| compound | space group | functional | average volume per atom [Å3/atom] | measured |
|---|---|---|---|---|
| iron boride (Fe5B6) | Cmmm | r²SCAN | 7.8 | - |
| KSCN | Pbcm | r²SCAN | 20.9 | volume = 20.93 Å³/atom (diffraction) |